Calculated properties

| Compound | Space group | System | Method | Remark | Result | lab value |
|---|---|---|---|---|---|---|
| Ac2GeAt2 | R-3m | - | r2SCAN+rVV10 | - | calculated min. direct gap 0.66 eV; bandgap calculated with spin–orbit coupling (SOC) 0.53 eV; calculated min. direct gap (incl. SOC) 0.53 eV | - |
| GdBiO3 | Cm | - | r²SCAN | - | calculated min. direct gap 3.49 eV; bandgap calculated with spin–orbit coupling (SOC) 3.19 eV | GdBiO3 (fluorite-type cubic, Fm-3m): band gap = 2.25 eV (powder, UV-Vis diffuse reflectance) |
| In2TeSe | P-6m2 | - | r2SCAN+rVV10 | - | calculated min. direct gap 0.40 eV; bandgap calculated with spin–orbit coupling (SOC) 0.31 eV | - |
| YCrO3 | Pnma | - | r2SCAN+U | - | calculated min. direct gap 3.05 eV | - |
| GdCuO2 | R-3m | - | r²SCAN | - | calculated min. direct gap 2.96 eV | - |
| AgMgBr4 | P-1 | - | r2SCAN+rVV10 | - | calculated min. direct gap 0.43 eV | - |
| KTl2PaBr8 | P2/m | - | r2SCAN+rVV10 | - | calculated min. direct gap 1.08 eV; bandgap calculated with spin–orbit coupling (SOC) 0.95 eV | - |
| CsTbP4O12 | P2_1 | - | r²SCAN | 4f levels left out | calculated min. direct gap 6.16 eV | - |
| GaGeCl | Cmcm | - | r2SCAN+rVV10 | - | calculated min. direct gap 0.63 eV | - |
| Mo2Se3S | P-6m2 | - | r2SCAN+rVV10 | - | calculated min. direct gap 0.68 eV | - |
| Al2W3O12 | Pbcn | - | r²SCAN | - | calculated min. direct gap 5.08 eV; bandgap calculated with spin–orbit coupling (SOC) 4.98 eV | - |
| Mo0.619Cr0.381Si2 | P6_222 | random mixed crystal | HSE06 | - | calculated min. direct gap 1.39 eV; calculated band gap bowing parameter -0.53 eV | - |